Simulation summary

compound & space group & case & theory & remark & result & measured \\
\hline
LaYO3 & P-6m2, No. 187 & point defect Sr(La), 1 of 6 replaced & r²SCAN+SOC & - & computed width of the largest electronic gap close to EF 2.527 eV; computed energy separation between the highest filled and lowest empty states 0.000 eV & - \\
CdHgTe2 & P2_1/c, No. 14 & neutral point defect V(Te) (site 2 of 2), 32-site supercell & GW (G₀W₀@r²SCAN) & - & computed width of the largest electronic gap close to EF 1.369 eV; computed energy separation between the highest filled and lowest empty states 1.369 eV & - \\
MgZrTa2O8 & P2, No. 3 & neutral point defect Mg(Ta) (site 2 of 2), 24-site supercell & r²SCAN+D3(BJ) & - & computed width of the largest electronic gap close to EF 3.497 eV; computed energy separation between the highest filled and lowest empty states 0.496 eV & - \\
BeZnTe2 & P-4m2, No. 115 & - & CAM-B3LYP & - & computed width of the largest electronic gap close to EF 5.105 eV; computed energy separation between the highest filled and lowest empty states 5.105 eV & - \\
Mg3GeSi4N8 & C2, No. 5 & - & B1WC & - & computed width of the largest electronic gap close to EF 1.284 eV; computed energy separation between the highest filled and lowest empty states 0.821 eV & - \\
CdBiS2Cl & C2/m, No. 12 & point defect I(Cl), 1 of 6 replaced & r²SCAN+D3(BJ)-ATM & - & computed width of the largest electronic gap close to EF 2.184 eV; computed energy separation between the highest filled and lowest empty states 2.184 eV & - \\
LaCuSe2 & P21/c & - & hybrid DFT (HSE06) & - & computed width of the largest electronic gap close to EF 1.800 eV; computed energy separation between the highest filled and lowest empty states 1.800 eV & - \\
TaNbO5 & C2 & neutral O vacancy (site 1 of 6), 28-atom cell & vdW-DF & - & computed width of the largest electronic gap close to EF 2.226 eV; computed energy separation between the highest filled and lowest empty states 0.354 eV & - \\
MgAl2O4 & Cmcm, No. 63 & point defect Rh(Al), 1 of 12 replaced & r²SCAN+D3(BJ) & - & computed width of the largest electronic gap close to EF 2.763 eV; computed energy separation between the highest filled and lowest empty states 2.763 eV & - \\
Li2AlBS4 & I-4 & Ge substituting for B, 1 in 8 & HSEsol & - & computed width of the largest electronic gap close to EF 2.554 eV; computed energy separation between the highest filled and lowest empty states 0.886 eV; total spin moment per cell 1 μ_B; largest on-site spin moment 0.202 μ_B & - \\
tetradymite (Bi2Te2S) & R-3m & - & RS-DDH & - & computed width of the largest electronic gap close to EF 0.570 eV; computed energy separation between the highest filled and lowest empty states 0.570 eV & band gap = 0.22 eV (polycrystal, from the Seebeck coefficient against temperature) \\
K3NaZn2Sn2 & Pm, No. 6 & point defect Cs(K) (site 3 of 3), 1 of 12 replaced & revM11 & - & computed width of the largest electronic gap close to EF 4.538 eV; computed energy separation between the highest filled and lowest empty states 4.538 eV & - \\
monoclinic Cu2SiS3 & - & - & SCAN & - & computed width of the largest electronic gap close to EF 1.600 eV; computed energy separation between the highest filled and lowest empty states 1.600 eV & band gap = 2.56 eV (powder) \\
CdZnGeO4 & Cmcm, No. 63 & - & LDA+U & - & computed width of the largest electronic gap close to EF 1.153 eV; computed energy separation between the highest filled and lowest empty states 1.153 eV & - \\
ZnIn6GeN8 & Pm, No. 6 & point defect Al(In) (site 6 of 6), 1 of 12 replaced & PBE0 & - & computed width of the largest electronic gap close to EF 1.733 eV; computed energy separation between the highest filled and lowest empty states 1.733 eV & - \\
Ga4AlP3Sb2 & Cm, No. 8 & point defect In(Ga) (site 2 of 4), 1 of 12 replaced & DFT (r2SCAN) & - & computed width of the largest electronic gap close to EF 0.754 eV; computed energy separation between the highest filled and lowest empty states 0.754 eV & - \\
Cd3HgSe2Te2 & Amm2, No. 38 & point defect Sb(Te), 1 of 8 replaced & hybrid DFT (HSE06) & - & computed width of the largest electronic gap close to EF 0.471 eV; computed energy separation between the highest filled and lowest empty states 0.000 eV & - \\
Sr2ScTaO6 & C2/m & Nb substituting for Ta, 1 in 4 & hybrid DFT (HSE06) & - & computed width of the largest electronic gap close to EF 4.803 eV; computed energy separation between the highest filled and lowest empty states 4.803 eV & - \\
3R-CuAlO2 & - & point defect As(O), 1 of 14 replaced & DFT-PBEsol & - & computed width of the largest electronic gap close to EF 0.893 eV; computed energy separation between the highest filled and lowest empty states 0.000 eV & - \\
Cu2SiO3 & Cmc2_1, No. 36 & - & hybrid DFT (HSE06) & - & computed width of the largest electronic gap close to EF 2.969 eV; computed energy separation between the highest filled and lowest empty states 2.969 eV & - \\
Ba2Se3S & P1, No. 1 & - & hybrid DFT (HSE06) & doubtful: differences from other cells or methods may come from unequal k-meshes, smearings or other settings & computed width of the largest electronic gap close to EF 1.689 eV; computed energy separation between the highest filled and lowest empty states 1.689 eV & - \\
RbTlI2 & R3m, No. 160 & point defect Hg(Tl), 1 of 7 replaced & EV93 & - & computed width of the largest electronic gap close to EF 2.271 eV; computed energy separation between the highest filled and lowest empty states 0.322 eV & - \\
Cd3HgS4 & Pm, No. 6 & point defect Mg(Hg), 1 of 4 replaced & r²SCANh+SOC & - & computed width of the largest electronic gap close to EF 1.939 eV; computed energy separation between the highest filled and lowest empty states 1.939 eV & - \\
Mg5S4Se & I4/mmm, No. 139 & point defect Au(Mg) (next to 2 S and 4 Se), 1 of 25 replaced & DFT (r2SCAN) & doubtful: the moment doesn't fit the electron count, so bands are partly filled on this k-mesh & computed width of the largest electronic gap close to EF 1.397 eV; computed energy separation between the highest filled and lowest empty states 0.000 eV & - \\